Calculations on CuSO4 (Cmcm) with DFT (PBEsol) yield a net moment of 0.17 μB/atom. Calculations on LiAlS2 (11-20) (P3m1) (5.6 Å film) with PET-MAD-S 1.6 (machine-learned potential) yield a surface energy of 0.40 J/m2. Calculations on Ge-I (111) (19.7 Å film, hydrogen-capped) with DFT (PBEsol) yield an ionization energy of 4.29 eV. With HSE06@PBE, we obtain for the (110) surface of beta-Y2Si2O7 (C2/m) (10.8 Å film) an electron affinity of 1.78 eV. Calculations on As_Sb (q = 0) in ordered InAs0.5Sb0.5 (P3m1) (36-atom cell, from the pure elements) with DFT-LDA (remark: doubtful: it includes the strain energy of another functional's geometry) yield a defect formation energy of -0.10 eV. Calculations on MnGaGe (P4/nmm) with DFT (PBEsol) yield a net moment of 0.71 μB/atom. Measurements on it find a net moment of 0.553 μB/atom (at 4.2 K, from the saturation magnetisation). With DFT (PBEsol), we obtain for Sb substituting for Sn (site 1 of 2) in a sheet of TaSn3Se8 (1 in 6) a work function of 5.48 eV. With DFT (PBEsol), we obtain for Co3Ga (P6_3/mmc) a net moment of 0.95 μB/atom. Calculations on ordered CuBr0.75Cl0.25 (P-43m) with PBE+SOC yield a hole mass (harmonic mean over directions) of 0.491 m_e, a shear modulus (Hill average) of 11.95 GPa, a Young's modulus (Hill average) of 32.87 GPa, a highest zone-centre vibration of the computed cell of 195.0 cm⁻¹, an energy of mixing from CuCl and CuBr in the F-43m structure of 3.108 meV/atom and a Poisson's ratio (Hill average) of 0.376. Calculations on InGa3N4 (P-43m) with revPBE (remark: doubtful: it includes the strain energy of another functional's geometry) yield an energy of mixing from GaN and InN in the F-43m structure of 37.44 meV/atom. Calculations on Ti3V2Si3 (P6_3/mcm) with DFT (PBE) yield a density of states within about 0.4 eV of the Fermi level of 0.657 states/eV per atom. With DFT-LDA, we obtain for V_Al (q = 0) in a sheet of AlCl3 (32-atom cell, Al-rich) a defect formation energy of 8.79 eV. With DFT (PBEsol), we obtain for Sb_S (site 1 of 6) in Cd5HgS6 (P3m1) (1 in 18) a lattice constant a of 4.139 Å, a lattice constant c of 20.42 Å, a mean distance from the doped site to its 4 nearest neighbours of 2.729 Å and a change in volume per atom of 1.746 %. Calculations on a neutral S vacancy in B2CS (R3m) (28-atom cell) with DFT (PBEsol) yield a mean outward shift of the defect site's first shell of neighbours of -0.119 Å and a largest shift of a host atom of 0.159 Å. With PBE0@PBE, we obtain for γ-GaSe (R3m) a calculated band gap of 2.31 eV. As measured, GaSe (R3m) has a band gap of 2.0 eV. With MS2, we obtain for V_N (q = 0) (next to 1 Mg and 3 Sn) in MgSnN2 (R3m) (28-atom cell, from the pure elements) a defect formation energy of 1.83 eV.